Compound; Space group; Method; Δn; RI; lab value
YScO3; Pnma; PBE0, of the electrons alone, at long wavelengths; 0.047; 2.014; -
K1 O12 Sb3 Zn4; #146; HSE06, of the electrons alone, at long wavelengths; 0.018; 1.863; -
CuScAs2O7; C2; r²SCAN, of the electrons alone, at long wavelengths; 0.237; 2.051; -
CaZrO3; R3c; r²SCAN, of the electrons alone, at long wavelengths; 0.040; 2.034; CaZrO3 (orthorhombic perovskite, Pnma): refractive index = 2.05 (at 589 nm, least principal value)
Hf2 O6 Ti1; #136; r²SCANh, of the electrons alone, at long wavelengths; 0.128; 2.193; -
Be1 Cu2 Sn1 Te4; #82; r²SCAN, of the electrons alone, at long wavelengths; 0.029; 3.630; -
Cd3 Cl2 O6 Te2; #12; r²SCAN, of the electrons alone, at long wavelengths; 0.120; 1.936; -
huntite CaMg₃(CO₃)₄; -; r²SCAN, of the electrons alone, at long wavelengths; 0.167; 1.625; refractive index = 1.615 (huntite, powder, at 589 nm, approximate, orientation unresolved, grains under 2 um, oil immersion)
In2 S4 Sr1; #70; r²SCANh, of the electrons alone, at long wavelengths; 0.245; 2.207; -
Co1 Mg2 Nb2 O8; #15; HSE06, on the structure from r²SCAN+U, of the electrons alone, at long wavelengths; 0.079; 2.035; -
Cu2CdSiSe4; I-42m; r²SCANh, of the electrons alone, at long wavelengths; 0.017; 2.721; -
Bi4 La2 O9; #5; r²SCAN, of the electrons alone, at long wavelengths; 0.091; 2.345; -
Sr2Ta2O7; Cmcm; r²SCAN, of the electrons alone, at long wavelengths; 0.081; 2.031; -
Ga1 O6 Y3; #36; r²SCAN, of the electrons alone, at long wavelengths; 0.039; 1.960; -
Ag1 Ga1 Ge1 Se4; #82; r²SCANh, of the electrons alone, at long wavelengths; 0.008; 2.633; -
Ga2BP3O12; P63/m; r²SCANh, of the electrons alone, at long wavelengths; 0.022; 1.643; -
ordered GaTe₀.₂₅Se₀.₇₅; #186; r²SCAN, of the electrons alone, at long wavelengths; 0.367; 2.706; -
O6 V2 Zr1; #8; HSE06, on the structure from r²SCAN+U, of the electrons alone, at long wavelengths; 0.151; 2.294; -
CaGeTe2; Pm; HSE06, of the electrons alone, at long wavelengths; 0.682; 3.383; -
Ag1 Ga1 S4 Zn2; #121; HSEsol, of the electrons alone, at long wavelengths; 0.020; 2.362; -
Ba4 O10 Zr3; #139; r²SCAN, of the electrons alone, at long wavelengths; 0.011; 2.079; -
Co1 O6 Y3; #36; HSE06, on the structure from r²SCAN, of the electrons alone, at long wavelengths; 0.116; 2.021; -
Mg1 S3 Zn2; #36; HSEsol, of the electrons alone, at long wavelengths; 0.023; 2.161; -
ordered Mg₀.₅Cd₀.₅Te₀.₂₅S₀.₇₅; #5; HSEsol, of the electrons alone, at long wavelengths; 0.010; 2.213; -
wurtzite-derived MgGeN₂; -; r²SCAN, of the electrons alone, at long wavelengths; 0.044; 2.154; -
Ba3SeO6; C2/m; HSEsol, of the electrons alone, at long wavelengths; 0.010; 1.949; -
Al2 Ge1 N4 Zn1; #31; r²SCANh, of the electrons alone, at long wavelengths; 0.029; 2.146; -
Be1 Hg1 S2; #122; r²SCAN, of the electrons alone, at long wavelengths; 0.151; 2.584; -
Bi1 Ca2 O6 Sc1; #14; r²SCAN, of the electrons alone, at long wavelengths; 0.023; 2.107; -
Ga1 N3 Sr3; #176; r²SCAN, of the electrons alone, at long wavelengths; 0.461; 2.464; -
Ge1 O4 Th1; #88; r²SCAN, of the electrons alone, at long wavelengths; 0.001; 2.027; Ge1 O4 Th1 (I41/amd): refractive index = 1.954 (at 589 nm, along c, polarizing microscope)
O9 Rb2 Ti4; #12; r²SCANh, of the electrons alone, at long wavelengths; 0.242; 1.972; -